DFT results

Cd2SeTe [P-4m2] by DFT (PBE) => bulk modulus 39 GPa
monoclinic As5 Nb6 P1 [C2], +2% biaxial strain parallel to (001) by DFT (PBEsol) => lattice constant a 4.937 Å, lattice constant b 11.76 Å, lattice constant c 7.609 Å, density 7.653 g/cm³, mean distance to the nearest neighbour 2.575 Å, shortest distance from As to its first shell of neighbours 2.580 Å
hexagonal C2 Si1 Ta3 [P6_3/mmc], -1.5% biaxial strain parallel to (0001) by PET-OMat-S (machine-learned potential) => volume 12.7 Å³/atom
rhombohedral Sc1 Y1 [R-3m] by PET-OMat-S (machine-learned potential) => formation energy 0.08 eV/atom
Ca6SnGeO2 [P4/mmm], +1.2% biaxial strain in the (001) plane by PBE+D3(BJ) => energy relative to the unstrained cell 2.518 meV/atom, mean in-plane stress, positive in tension 1.606 GPa
Au5CuSn6 [P-3m1], -1.6% biaxial strain in the (0001) plane by r2SCAN meta-GGA => volume 21.7 Å³/atom
hcp Ag by SCAN => density of states within about 0.2 eV of the Fermi level 0.272 states/eV per atom
CsRbAuInCl6 [F-43m] by PET-MAD-S 1.6 (machine-learned potential) => elastic constant C11 -136.5 GPa, elastic constant C12 116.8 GPa, elastic constant C44 10.14 GPa
monoclinic Al1 Ga2 N6 Sc3 [Cm] by r2SCAN meta-GGA => shortest distance from N to its first shell of neighbours 1.855 Å, longest distance from N to its first shell of neighbours 2.143 Å
hexagonal Y2O2S [P-3m1], +2% biaxial strain in the (11-20) plane by HSE03 => calculated band gap 3.71 eV; vs measured: unstrained Y2O2S (P-3m1): band gap = 4.6 eV
monoclinic Nb1 O5 Ta1 [Pm], +1% uniaxial deformation along [001] by mBJ => calculated smallest direct gap 3.474 eV
monoclinic Mo2 Se3 Te5 W2 [Pm], +1% uniaxial deformation along [010] by PBE+D3(BJ) => volume 22.7 Å³/atom
LuInTa2O8 [P2], +3% biaxial strain in the (001) plane, other dimensions held by rSCAN => mean electron effective mass 1.95 m_e
trigonal Al1 Ga2 N3 [P3m1], +2% biaxial strain parallel to (11-20) by r2SCAN meta-GGA => calculated band gap 2.54 eV; vs measured: Al1 Ga2 N3 (alloy, P63mc): band gap = 4.09 eV (film, photoluminescence peak)
monoclinic Ni2 Pt1 Si4 Zr1 [Pm], under 16 GPa pressure by r2SCAN meta-GGA => density of states within about 0.2 eV of the Fermi level 0.248 states/eV per atom
low-temperature 4H-SrMnO3, +3% biaxial strain parallel to (001) by SevenNet-l3i5+D3(BJ) (machine-learned potential) (remark: not the ground state) => volume 12.6 Å³/atom; vs measured: unstrained SrMnO3 (P63/mmc): volume = 11.64 Å³/atom (diffraction)
tetragonal Ag1 Au1 Cu2 Sn2 [I4mm] by PET-OMat-S (machine-learned potential) => shear modulus (Hill average) 25.75 GPa, Young's modulus (Hill average) 69.76 GPa, elastic constant C11 101.4 GPa, elastic constant C12 57.48 GPa, elastic constant C13 71.49 GPa, elastic constant C33 128.8 GPa
Pb1 Se1, atomically thin sheet, uniaxially strained in-plane by -1%, normal to a shortest lattice vector by DFT (PBEsol) => mean electron effective mass 0.11 m_e
cubic La2 Ni1 O6 Ti1 [Fm-3m] by r2SCAN meta-GGA (remark: not the ground state) => formation energy -3.14 eV/atom
BaSrTiSnO6 [Pmmm] by rigid-ion Morse (force field) => volume 13.1 Å³/atom
tetragonal O4 P1 Sc1 [I-4], +2.4% biaxial strain parallel to (001) by DFT (PBE) => lattice constant a 5.859 Å, lattice constant c 7.776 Å, density 1.741 g/cm³, mean distance to the nearest neighbour 1.618 Å, shortest distance from O to its first shell of neighbours 1.548 Å, longest distance from O to its first shell of neighbours 1.548 Å; vs measured: unstrained O4 P1 Sc1 (pretulite, I41/amd): density = 3.71 g/cm³ (calculated from X-ray cell)
rhombohedral Ga2 N4 Sc1 Y1 [R3m] by DFT (PBE) (remark: doubtful) => lattice constant c 30.80 Å
tetragonal Cu1 Mg1 S2 [P-4m2] by DFT (PBE) (remark: without LO-TO splitting) => highest zone-center phonon frequency 338 cm-1
V5C2N3 [R-3m], on the lattice of Nb5C2N3 by DFT (PBEsol) => density of states within about 0.2 eV of the Fermi level 1.067 states/eV per atom, spin polarisation near the Fermi level 42.02 %, largest spin moment on one atom 1.054 μB